Simulation summary

* MoTa₂CN₂ (Amm2): DFT-PBEsol resistivity ρ at 300 K 14.9 μΩ cm
* Hf2Au (I4/mmm): DFT-PBEsol resistivity ρ at 300 K 26.9 μΩ cm
* fluorite-type Ga₂Pt, sheared by +2.25% between the [110] and [001] axes: DFT-PBEsol resistivity ρ at 300 K 11.2 μΩ cm [measured: unstrained Ga2Pt (Fm-3m): resistivity 19.05 μΩ cm (single crystal, 293 K, four-probe)]
* Mo₂NbTa (P4/mmm): DFT-PBEsol resistivity ρ at 300 K 4.5 μΩ cm
* PdAg₂Au (P-6m2), in the AuAg₂In lattice: DFT-PBEsol resistivity ρ at 300 K 5.6 μΩ cm
* PdAu₃ (Pm-3m), in the Au₃Cu lattice: DFT-PBEsol resistivity ρ at 300 K 1.9 μΩ cm
* hafnium diboride (P6/mmm), in the AlB₂ lattice: DFT-r2SCAN resistivity ρ at 300 K 2.9 μΩ cm [measured: unstrained HfB2 (P6/mmm): resistivity 11 μΩ cm]
* copper: DFT-PBEsol resistivity ρ at 300 K 1.7 μΩ cm [measured: resistivity 1.7 μΩ cm (fcc, bulk)]
* B2 PdIn: DFT-r2SCAN resistivity ρ at 300 K 10.6 μΩ cm
* VTiC (R3m), on the lattice of ZrTiC: DFT-r2SCAN resistivity ρ at 300 K 60.1 μΩ cm
* alpha-titanium, -1.6% isotropic strain within the (0001) plane: DFT-r2SCAN resistivity ρ at 300 K 42.7 μΩ cm [measured: unstrained Ti (P63/mmc): resistivity 42 μΩ cm (293 K, handbook value)]
* HfTi2C3 (P-3m1): DFT-r2SCAN resistivity ρ at 300 K 13.4 μΩ cm
* hexagonal close-packed strontium: DFT-PBEsol (remark: doubtful: the result may have an error that comes from the set-up or the analysis) resistivity ρ at 300 K 24.7 μΩ cm [measured: Sr (Fm-3m): resistivity 13.4 μΩ cm (298 K)]
* hcp elemental silver: DFT-PBEsol resistivity ρ at 300 K 2.0 μΩ cm [measured: Ag (Fm-3m): resistivity 1.6 μΩ cm (300 K)]
* RuNbSi (F-43m): DFT-PBEsol (remark: doubtful) resistivity ρ at 300 K 65.9 μΩ cm
* Mo₃TaN₄ (P-6m2): DFT-PBEsol resistivity ρ at 300 K 32.6 μΩ cm
* WC-type molybdenum phosphide, at 8 GPa: DFT-r2SCAN resistivity ρ at 300 K 9.9 μΩ cm
* tungsten: DFT-r2SCAN resistivity ρ at 300 K 5.1 μΩ cm [measured: resistivity 5.5 μΩ cm (293 K)]
* B2 AgSc: DFT-PBEsol resistivity ρ at 300 K 21.4 μΩ cm
* L21-AlNi₂Ti: DFT-PBEsol resistivity ρ at 300 K 45.1 μΩ cm
* B1 yttrium monosulfide: DFT-r2SCAN resistivity ρ at 300 K 25.7 μΩ cm
* B1 tantalum monocarbide, +2.4% axial strain in the [001] direction: DFT-r2SCAN resistivity ρ at 300 K 24.1 μΩ cm [measured: unstrained TaC (Fm-3m): resistivity 25 μΩ cm (295 K, handbook value)]
* B2 rhodium aluminide, uniaxial [111] strain of -1.5%, laterally clamped: DFT-PBEsol resistivity ρ at 300 K 4.1 μΩ cm
* NiRu (P4/mmm): DFT-r2SCAN resistivity ρ at 300 K 10.7 μΩ cm